First-principles data

Q: What does r²SCAN+rVV10 give for orthorhombic AlO(NO3) (space group Pbca, #61)?
A: The calculated band gap is 4.50 eV.

When BiOF (P4/nmm) is measured, the band gap is 3.93 eV (powder, diffuse reflectance).
Q: What does DD-RSH-CAM with spin-orbit coupling give for tetragonal BiOF (space group P4122, #91)?
A: The calculated band gap is 5.61 eV.